First-principles data

crystal & space group & theory & volume [Å³/atom] & observed \\
\hline
C4 Fe1 Sc3 & Immm, orthorhombic & DFT (PBEsol) & 10.8 & volume 11.16 Å³/atom (293 K, diffraction) \\
Ni2 Y1 Zn4 & P4$_{2}$/mnm, tetragonal & DFT (PBEsol) & 14.6 & - \\
As2 C2 Hf1 Ta3 & P3m1, trigonal & PET-OMat-S (machine-learned potential) & 14.7 & - \\
Cd2 Mg2 S1 Te3 & Cm, monoclinic & MACE-MPA-0+D3(BJ) (machine-learned potential) & 31.4 & - \\
Hf3 Mg3 Zr1 & P6$_{3}$/m, hexagonal & PET-MAD-S 1.6 (machine-learned potential) & 22.1 & - \\
Sc6As2PSb3 & C2/m & SOGGA11 & 23.2 & - \\
Cu1 In1 Se4 Sn1 & I$\bar{4}$, tetragonal & DFT (r2SCAN) & 26.7 & - \\
In1 La2 Ni2 & P4/mbm, tetragonal & DFT (PBEsol) & 21.5 & - \\
Al2 Au5 Zn2 & C2/m, monoclinic & DFT (PBEsol) & 16.4 & - \\
Ag1 Au5 Hf4 Pd2 & I4mm, tetragonal & DFT (r2SCAN) & 17.9 & - \\
Sn2GeSiO8 & P2/m & MACE-MPA-0 (machine-learned potential) & 10.7 & - \\
Al3BP3As & Pmm2 & DFT (PBEsol) & 18.6 & - \\